Within DFT (r2SCAN), hexagonal LuZn3N3 in P63/mmc is found to have a volume of 12 Å³ per atom.
Within DFT (r2SCAN), CaMn2F6 in P42/mnm is found to have a volume of 14 Å³ per atom.
Within rev-vdW-DF2, monoclinic TlSb in C2/m is found to have a volume of 32 Å³ per atom. In the lab, TlSb (Pm-3m) shows a volume of 28.76 Å³/atom (diffraction).
monoclinic NaTl7S8O24F8 in Cm was studied in hybrid DFT (HSE06), where its volume equals 17 Å³ per atom.
Within DFT (r2SCAN), hexagonal LaIr4In6 in P-6m2 is found to have a volume of 20 Å³ per atom.
orthorhombic Pt2PdSi in Cmcm was studied in DFT (r2SCAN), where its volume equals 15 Å³ per atom.
Within DFT (r2SCAN), tetragonal Ba5Mg4Au4 in I4/m is found to have a volume of 31 Å³ per atom.
cubic SrHfO3 was studied in DFT (r2SCAN), where its volume equals 14 Å³ per atom.
monoclinic CuGa5Te8 in C2 was studied in r2SCAN+rVV10, where its volume equals 30 Å³ per atom.
Within HSEsol, monoclinic InAl2Sb3 in Cc is found to have a volume of 30 Å³ per atom.
trigonal Ru28B12O in P3m1 (spin-restricted) was studied in DFT (r2SCAN), where its volume equals 11 Å³ per atom.
Within DFT (r2SCAN), tetragonal CaGaAlSe4 in P4/nbm is found to have a volume of 25 Å³ per atom.
tetragonal YUPt6 in P4/mmm was studied in DFT (r2SCAN), where its volume equals 17 Å³ per atom.
Within r2SCAN+rVV10, hexagonal Gd5Sb3 in P63/mcm is found to have a volume of 28 Å³ per atom.
Within DFT (r2SCAN), trigonal Ba9Sn3O2 in P-3m1 is found to have a volume of 36 Å³ per atom.
Within r2SCAN+U, Ca2AgMn2V3O12 in I41/acd is found to have a volume of 12 Å³ per atom.
Within r2SCAN+D4, monoclinic Nb2Te in C2/m is found to have a volume of 21 Å³ per atom.
Within DFT (r2SCAN), cubic W31Mo in Fm-3m is found to have a volume of 16 Å³ per atom.
Within DFT (r2SCAN), hexagonal Al3BC in P63cm is found to have a volume of 12 Å³ per atom.
Within DFT (r2SCAN), V5Mn6Ga in Immm is found to have a volume of 13 Å³ per atom.
Within DFT (r2SCAN), monoclinic Cs2Ti5O11 in C2/m is found to have a volume of 16 Å³ per atom.
tetragonal RbCuO in I4/mmm was studied in r2SCAN+rVV10, where its volume equals 21 Å³ per atom. In the lab, it shows a volume of 22.04 Å³/atom (diffraction).
Within DFT (r2SCAN), rhombohedral CaBi2Te4 in R-3m is found to have a volume of 36 Å³ per atom.
Mg4Ag3Zn in R-3m was studied in DFT (r2SCAN), where its volume equals 18 Å³ per atom.